PbF₃ in Fm3̄m; HSE; formation energy: -2.17 eV per atom
In₂Cs in Imma; DFT-LDA; formation energy: -0.17 eV per atom
MgSrNH in R3m; PBEsol+D3(BJ) (remark: doubtful); hole mass (harmonic mean over directions): 1.946 m_e
Au₂HfMgSi₂ in P6̄m2; HSE (remark: doubtful: it includes the strain energy of another functional's geometry); formation energy: -0.50 eV per atom
Sc₃SbSe₂Te₄ in R3m; vdW-DF-cx (remark: doubtful: it includes the strain energy of another functional's geometry); formation energy: -1.12 eV per atom
CaZrF6 in R-3; rSCAN; calculated band gap: 7.78 eV
ordered Ti₃In₀.₅Ga₀.₅ in P6̄m2; MACE-MPA-0 (machine-learned potential); lowest optical phonon at the zone centre (negative if imaginary): 96.26 cm⁻¹
RhZr₂Mg in P4mm; HSE12s; density of states within about 0.2 eV of the Fermi level: 0.408 states/eV per atom; mean Fermi velocity: 4.673 10⁵ m/s
MgAgCa₂ in Amm2; SevenNet-l3i5 (machine-learned potential); bulk modulus: 29 GPa
Ba₂H₂BrCl₃ in Pm; r²SCAN; mean distance from Br to its nearest neighbour: 3.214 Å; mean distance from Cl to its nearest neighbour: 2.926 Å
Hg₃Ti₂Hf in P4/mmm; r²SCAN; lowest optical phonon at the zone centre (negative if imaginary): 56.49 cm⁻¹
Zn₃SSeTe in Imm2; PET-OMat-S (machine-learned potential); formation energy: -0.63 eV per atom
α-HgS; r2SCAN+D3(BJ); volume: 24.1 Å³ per atom [experiment: volume = 23.55 Å³/atom (diffraction)]
GaMnGe in Fmmm; HSE; calculated band gap: 0.00 eV
ordered Ga₀.₅Al₀.₅P in R3m; WC (remark: doubtful: it includes the strain energy of another functional's geometry); energy relative to the P-4m2 structure: -1.15 meV/atom
Cd₂MgSeSTe in Cm; PET-OMat-S+D3(BJ) (machine-learned potential); lowest optical phonon at the zone centre (negative if imaginary): 39.40 cm⁻¹
ErAgTe₂ in R3̄m; GGA-PBEsol; formation energy: -0.80 eV per atom
AlGa₃BP₅ in R3m, -1.5% uniaxial strain along [11-20]; r2SCANh; calculated smallest direct gap: 1.535 eV; energy relative to the unstrained cell: 2.046 meV/atom; uniaxial stress, positive in tension: -2.375 GPa
Ta₃ZrC₄ in Pm3̄m; HSE; calculated band gap: 0.00 eV
PbPtAl₂Sr in I4mm; r²SCAN; volume: 23.0 Å³ per atom
WV₂Ta₃ in Cmmm, on the lattice of Ta3Nb2W; PET-MAD-S 1.6 (machine-learned potential); lowest optical phonon at the zone centre (negative if imaginary): 84.56 cm⁻¹
CdLi₂GeSe₂Te₂ in Fmm2, +2% biaxial strain in the (010) plane; r²SCAN; volume: 28.5 Å³ per atom
TaVC in Cm; PET-OMat-S (machine-learned potential) (remark: without LO-TO splitting); highest zone-center phonon frequency: 746 cm⁻¹
In₂NbTi in P4/mmm; AM05; density of states within about 0.2 eV of the Fermi level: 0.562 states/eV per atom; mean Fermi velocity: 4.330 10⁵ m/s
Au₂NiFeLa₃ in Cm; GGA-PBEsol (remark: not the ground state); formation energy: -0.44 eV per atom
Ag₂Sb in C2/c; SevenNet-l3i5 (machine-learned potential) (remark: doubtful: it relaxed to a cell whose proportions differ from the given one's by over 8%); bulk modulus: 69 GPa
Ir₂TaTi₃ in Cmmm; r²SCAN; formation energy: -0.71 eV per atom
Ni₂Si in Pmmn, on the lattice of Ni2Ge; HSE; density of states within about 0.2 eV of the Fermi level: 0.222 states/eV per atom
MnCN₂ in P6̄m2, on the lattice of FeCN2; HSE; largest spin moment on one atom: 4.407 μB
Au₆TeO₆ in R3̄; AM05; density of states within about 0.4 eV of the Fermi level: 0.281 states/eV per atom
ScLuB₄ in Pmmm; r²SCAN; volume: 10.6 Å³ per atom
LuKSe₂ in P3̄m1; r2SCAN+D3(BJ); volume: 27.6 Å³ per atom